orthorhombic Cr1 O3 (Ama2, orthorhombic)
functional: DFT (r2SCAN)
average volume per atom: 14.7 A^3/atom
experimental value: volume = 14.71 Å³/atom (diffraction)

Co3TaO6 (R3)
functional: r2SCAN+U
bulk modulus B: 186 GPa

triclinic As2 S3 Sc4 (P-1, triclinic)
functional: r2SCAN+rVV10
ρ: 3.74 g/cm3
energy relative to competing phases: 27 meV/atom
crystal binding energy relative to isolated atoms: 5.50 eV/atom
density of states at the Fermi energy: 0.04 per eV per atom

rhombohedral As2 Hf1 Ni1 (R-3m, rhombohedral)
functional: r2SCAN+rVV10
ρ: 9.64 g/cm3
energy relative to competing phases: 31 meV/atom
crystal binding energy relative to isolated atoms: 5.17 eV/atom
density of states at the Fermi energy: 0.46 per eV per atom